Simulation summary

Calculations on KTaO2S (space group P4/mmm) (at 20 GPa) with SevenNet-l3i5 (machine-learned potential) yield a volume of 14.3 Å³/atom.
Calculations on TaMo (space group #65) with PBEsol yield a volume of 16.3 Å³/atom.
With MACE-MPA-0 (machine-learned potential), we obtain for BaCoFeAs2 (space group I-4m2) (-1% biaxial strain in the (001) plane) a volume of 19.7 Å³/atom.
With PBEsol, we obtain for Ga₃P₂As (space group #156) a volume of 20.9 Å³/atom.
Calculations on LuZn3PAs2 (space group P-6m2) (+0.5% uniaxial strain along [0001]) with PET-OMAD-S (machine-learned potential) yield a volume of 24.6 Å³/atom.
With PBE, we obtain for Cd₂InGaO₅ (space group #194) ((101̄0)-plane biaxial strain: -0.8%) a volume of 14.1 Å³/atom.
Calculations on AgNiSn₂ (space group #164) with vdW-DF yield a volume of 22.1 Å³/atom.
With PET-MAD-S 1.6+D3(BJ) (machine-learned potential), we obtain for In₆BAs₇ (space group #160) a volume of 26.0 Å³/atom.
Calculations on K₂Sn₂H₅Br (space group #123) (under 1 GPa) with PBE yield a volume of 21.0 Å³/atom.
With r²SCAN, we obtain for ZrC (space group #160) a volume of 16.4 Å³/atom. In the lab, ZrC (Fm-3m) shows a volume of 12.98 Å³/atom (298 K, diffraction).
Calculations on Ga4P3As (space group Cm) with PBEsol yield a volume of 20.7 Å³/atom.
Calculations on CsCl-type YCu (under 4 GPa) with LDA yield a volume of 18.5 Å³/atom.